TlH2PO4 (P21/c): theory against experiment

Volume. Calculations give 12.84 Å³/atom with r2SCAN meta-GGA. Measurements give 13.16 Å³/atom (diffraction) and 13.37 Å³/atom (300 K, diffraction).

Density. Calculations give 4.87 g/cm³ with r2SCAN meta-GGA. In the lab it is 4.726 g/cm³ (monoclinic) and 4.73 g/cm³.